First-principles data

HfZr3Pd2 (P4mm) by r2SCAN meta-GGA → a 3.318 Å, lattice parameter c 10.81 Å, crystallographic density D_x 9.280 g cm⁻³, average nearest-neighbor distance 2.888 Å, shortest Zr–neighbor distance in the first coordination shell 2.889 Å, maximum first-shell bond length around zirconium 3.770 Å
InVSe2 (P-6m2) by r2SCAN meta-GGA → a 3.334 Å, lattice parameter c 8.991 Å, crystallographic density D_x 6.210 g cm⁻³, average nearest-neighbor distance 2.589 Å, V–neighbour distance averaged over the 6 closest atoms 2.469 Å
AlInWO6 (P312) by r2SCAN meta-GGA → a 5.001 Å, lattice parameter c 4.364 Å, crystallographic density D_x 7.408 g cm⁻³, average nearest-neighbor distance 1.949 Å, shortest O–neighbor distance in the first coordination shell 1.926 Å, maximum first-shell bond length around oxygen 2.132 Å
MgCd₂Zn₂Te₅ (Imm2, #44) by r2SCAN meta-GGA → a 4.481 Å, b-axis lattice constant 4.486 Å, lattice parameter c 32.02 Å, crystallographic density D_x 5.251 g cm⁻³, average nearest-neighbor distance 2.726 Å
NbRhCo₄ (F4̄3m, #216) by r2SCAN meta-GGA → a 6.673 Å, crystallographic density D_x 9.646 g cm⁻³, average nearest-neighbor distance 2.493 Å
Ti₂NbV₂Fe (C2/m, #12), -3% biaxial strain in the (100) plane by r2SCAN meta-GGA → a 8.460 Å, b-axis lattice constant 4.972 Å, lattice parameter c 4.770 Å, crystallographic density D_x 6.583 g cm⁻³, average nearest-neighbor distance 2.534 Å, shortest Ti–neighbor distance in the first coordination shell 2.765 Å
Ba2IrO4 (I4/mmm) by r2SCAN meta-GGA → a 4.011 Å, lattice parameter c 13.35 Å, crystallographic density D_x 8.208 g cm⁻³, average nearest-neighbor distance 2.213 Å, shortest O–neighbor distance in the first coordination shell 2.005 Å, maximum first-shell bond length around oxygen 2.060 Å; vs experimental value: a = 4.03, c = 13.333 Å (K2NiF4-type layered perovskite, tetragonal)
AlSeCl (P-1) by HSE06+D3 → a 14.37 Å, b-axis lattice constant 3.786 Å, lattice parameter c 6.770 Å, crystallographic density D_x 2.834 g cm⁻³, average nearest-neighbor distance 2.203 Å, Se–neighbour distance averaged over the 3 closest atoms 2.429 Å; vs experimental value: AlSeCl (monoclinic, P21/m): density 2.43 g/cm³
ScSb (P6₃/mmc, #194), at 0.5 GPa by r2SCAN meta-GGA → a 4.145 Å, lattice parameter c 6.935 Å, crystallographic density D_x 5.367 g cm⁻³, average nearest-neighbor distance 2.955 Å, shortest Sc–neighbor distance in the first coordination shell 2.955 Å, maximum first-shell bond length around scandium 2.955 Å
W₂S₃Te (Pm, #6) by HSE06+D3 → a 5.556 Å, b-axis lattice constant 3.230 Å, lattice parameter c 6.876 Å, crystallographic density D_x 8.245 g cm⁻³, average nearest-neighbor distance 2.440 Å, Te–neighbour distance averaged over the 3 closest atoms 2.694 Å
Sn5GeSi3C (Cm) by r2SCAN meta-GGA → a 21.48 Å, b-axis lattice constant 4.123 Å, lattice parameter c 5.841 Å, crystallographic density D_x 5.082 g cm⁻³, average nearest-neighbor distance 2.399 Å, interaxial angle β in the conventional cell 105.6 deg
NaAgYInI₆ (R3, #146) by HSE06 hybrid DFT → a 7.923 Å, lattice parameter c 22.43 Å, crystallographic density D_x 4.478 g cm⁻³, average nearest-neighbor distance 3.101 Å, shortest I–neighbor distance in the first coordination shell 3.038 Å, maximum first-shell bond length around iodine 3.555 Å
YSH (P6̄m2, #187), +1.6% biaxial strain in the (11-20) plane by r2SCAN meta-GGA → a 3.782 Å, lattice parameter c 3.807 Å, crystallographic density D_x 4.344 g cm⁻³, average nearest-neighbor distance 2.401 Å, shortest S–neighbor distance in the first coordination shell 2.877 Å, maximum first-shell bond length around sulfur 2.910 Å
Mg₂ZrO₄ (Pbam, #55) by r2SCAN meta-GGA → a 5.149 Å, b-axis lattice constant 9.993 Å, lattice parameter c 3.117 Å, crystallographic density D_x 4.221 g cm⁻³, average nearest-neighbor distance 2.036 Å, Zr–neighbour distance averaged over the 6 closest atoms 2.099 Å
NaLaHfO₄ (P4/nmm, #129) by r2SCAN meta-GGA → a 3.900 Å, lattice parameter c 13.67 Å, crystallographic density D_x 6.459 g cm⁻³, average nearest-neighbor distance 2.107 Å
CsSnFBr2 (P21/m) by HSE06 hybrid DFT → a 8.745 Å, b-axis lattice constant 4.470 Å, lattice parameter c 8.881 Å, crystallographic density D_x 4.312 g cm⁻³, average nearest-neighbor distance 2.638 Å, interaxial angle β in the conventional cell 107.3 deg